Computed values

compound  symmetry  case  observed  method  remark  result
trigonal MgSnZnO3  P3m1  -  -  DFT-PBE  -  formation enthalpy -1.63 eV/atom
monoclinic CdSbTe3  C2/m  -  -  PBE+D3(BJ)  doubtful  DOS within ~0.2 eV of E_F 0.149 states/eV per atom
NbMo2  Fmmm  -  -  vdW-DF-cx  -  DOS within ~0.2 eV of E_F 0.533 states/eV per atom; ⟨v_F⟩ 8.041 10⁵ m/s; shear modulus (VRH average) 105.1 GPa; Young's modulus (Voigt–Reuss–Hill average) 276.5 GPa; isotropic Poisson ratio (VRH) 0.315; polycrystalline longitudinal elastic wave velocity v_l 6.309 km/s
rhombohedral Hg4ZnTe5  R3m  -  -  DFT-PBEsol  -  mean atomic volume 33.2 Å³ per atom
monoclinic Al2B2N3As  Cm  -  -  DFT-r2SCAN  doubtful: it includes the strain energy of another functional's geometry  formation enthalpy -0.56 eV/atom
orthorhombic ZnBi  Pbca  +1.5% (001) biaxial strain  -  DFT-PBEsol  -  longest Bi–neighbour distance in the first coordination sphere 3.023 Å; ε_zz (z normal to the (001) plane) -1.395 %
cubic HfSiO4  F-43m  -  HfSiO4 (hafnon (zircon type), I41/amd): density 6.97 g/cm³  DFT-PBE  -  crystal density 3.206 g/cm^3; mean nearest-neighbour distance 1.684 Å; unit cell dimension a 8.245 Å; average distance from the Hf site to its 4 nearest neighbors 1.937 Å
rhombohedral Bi2Te2Se  R3m  uniaxial [1-100] strain of +1.6%  -  PET-OMat-S+D3(BJ) (machine-learned potential)  -  mean atomic volume 32.1 Å³ per atom
hexagonal KMo2AgC2  P-6m2  uniaxial [0001] strain of -0.75%  -  DFT-PBE  -  mean atomic volume 15.7 Å³ per atom
cubic CsRbSnI6  F-43m  -  -  PET-OMat-S (machine-learned potential)  -  formation enthalpy -1.03 eV/atom
B3 MgSe  -  -  -  rSCAN  -  relative energy (rocksalt phase = 0) -14.81 meV per atom
trigonal Sn3SiGe4  P3m1  -1.2% (11-20) biaxial strain  -  GFN1-xTB (tight binding)  -  mean atomic volume 26.7 Å³ per atom
V2FeB2  Pmc21  -  -  DFT-PBE  -  mean atomic volume 9.4 Å³ per atom
ω-Hf  -  -  Hf (P63/mmc): volume 22.38 Å³/atom (diffraction)  LAK  -  mean atomic volume 23.1 Å³ per atom
orthorhombic Mo2S3Te  Imm2  under 2 GPa  -  vdW-DF-cx  doubtful  conduction-band effective mass 0.65 m0
hexagonal MoSSe  P-6m2  -  -  PBE+D3(BJ)  -  softest optical mode frequency at q = 0 (negative if unstable) 33.50 1/cm
tetragonal Fe12Pt3Pd  I4/mmm  uniaxial [001] strain of +2%  -  DFT-PBEsol  -  net magnetization 2.02 Bohr magnetons per atom
hexagonal BaS  P6_3/mmc  uniaxial [1-100] strain of +1.6%  unstrained BaS (phase not stated): band gap 3.81 eV (2 K, indirect, X-Γ)  DFT-PBE  -  calculated energy band gap 2.32 eV
orthorhombic Sr2LaTaO6  Pmm2  -  -  HSE06@PBE  -  calculated energy band gap 3.91 eV
trigonal Ge2Sc2Te5  P-3m1  -  -  DFT-r2SCAN  -  calculated energy band gap 0.80 eV
Heusler MnCo2Ga  -  -  band gap 0 eV (a metal, no gap)  DFT-PBE  -  calculated energy band gap 0.00 eV
CsCl-type RuSi  -  -  a = 2.9 Å (α, CsCl type), density 8.5 g/cm³ (β, B2)  DFT-PBEsol  -  unit cell dimension a 2.911 Å; crystal density 8.698 g/cm^3; mean nearest-neighbour distance 2.521 Å
hexagonal SiC  P6_3mc  -1% (0001) biaxial strain  unstrained SiC (R3m): volume 10.36 Å³/atom (diffraction)  PET-OMat-S (machine-learned potential)  -  mean atomic volume 10.3 Å³ per atom
PbB2CGe  Ima2  at 12 GPa  -  revPBE  -  DOS within ~0.2 eV of E_F 0.145 states/eV per atom